Simulation summary

Compound & Symmetry & Case & Method & Remark & Calculated minimum direct energy gap [eV] & observed \\
\hline
hexagonal YH$_3$O$_3$ & - & (0001) face, 3.5-Å-thick slab & HSE12s & - & 6.337 & - \\
Br3 Cs1 Zn1 & #12 & (001) face, 5.8-Å-thick slab & GAM & - & 4.125 & - \\
rutile titania & #136 & (110) face, 9.8-Å-thick slab & SCAN & - & 1.712 & bulk TiO2 (rutile, P42/mnm): smallest direct gap 3.2 eV \\
ordered InP$_{0.4}$As$_{0.4}$Sb$_{0.2}$ & #8 & (010) face, 8.6-Å-thick slab & DFT-HSE06 & - & 1.609 & - \\
Au1 Ga1 Se2 & #121 & (101) face, 5.1-Å-thick slab & DFT-HSE06 & - & 2.767 & - \\
Cu2SiS3 & Cmc21 & (100) surface, 10.8 Å film & DFT-r2SCAN & - & 2.124 & bulk Cu2SiS3 (Cc): band gap 2.56 eV (powder) \\
Ge1 O6 Si2 & #15 & - & HISS & - & 7.863 & - \\
Cd3ZnS3Se & Cm & (010) surface, 6.1 Å film & HISS & - & 3.422 & - \\
Ca1 Na1 P1 & #216 & (110) face, 19.0-Å-thick slab & DFT-HSE06 & - & 2.271 & - \\
ordered Cd$_{0.5}$Hg$_{0.5}$S$_{0.25}$Te$_{0.75}$ & #8 & (010) face, 9.0-Å-thick slab & HISS & - & 1.968 & - \\
ordered Cd$_{0.25}$Zn$_{0.75}$Te & #160 & (11$\bar{2}$0) face, 10.9-Å-thick slab & DFT-r2SCAN & - & 2.030 & - \\
Ca1 Ir1 Y1 & #216 & (110) face, 16.6-Å-thick slab & N12-SX & doubtful: the gap is so narrow that the bands may be crossed or inverted & 0.064 & - \\
Bi1 Ge1 Na1 Te3 & #156 & (11$\bar{2}$0) face, 4.3-Å-thick slab & DFT-HSE06 & - & 1.971 & - \\
ZnTiO3 & Cmc21 & (010) surface, 13.7 Å film & r2SCAN+rVV10 & - & 2.704 & bulk ZnTiO3 (R-3): band gap 3.1 eV \\
NaO2Br & P21/c & - & HISS & - & 4.584 & - \\
W4SnS10 & Cm & sheet, 2 layers & HSE06+D3(BJ) & - & 0.254 & - \\
Si3Ge2Sn & Cm & (010) surface, 6.0 Å film, hydrogen-capped & DFT (LDA) & - & 1.376 & - \\
Cu2 Mg1 Se3 Si1 Te1 & #8 & (010) face, 12.2-Å-thick slab & DFT (LDA) & - & 1.276 & - \\
strontium orthostannate & #64 & (110) face, 5.2-Å-thick slab & DFT-HSE06 & - & 3.667 & bulk Sr2SnO4 (Cmce): optical gap 4.6 eV (roughly, at an unstated temperature, by optical absorption) \\
In2Al3P2As3 & C2 & (100) surface, 4.5 Å film & HISS & - & 1.112 & - \\
LaInOSe2 & P4/nmm & (101) surface, 7.8 Å film & HSEsol & - & 2.252 & - \\
gamma-copper iodide & #216 & (110) face, 10.5-Å-thick slab & DFT-HSE06 & - & 2.933 & bulk CuI (sphalerite, F-43m): band gap 2.95 eV (298 K, direct) \\
ordered AlP$_{0.5}$Sb$_{0.5}$ & #26 & (010) face, 14.2-Å-thick slab & DFT-HSE06 & - & 1.100 & - \\
RuAsSe & P21/c & - & DFT-PBEsol & - & 0.981 & - \\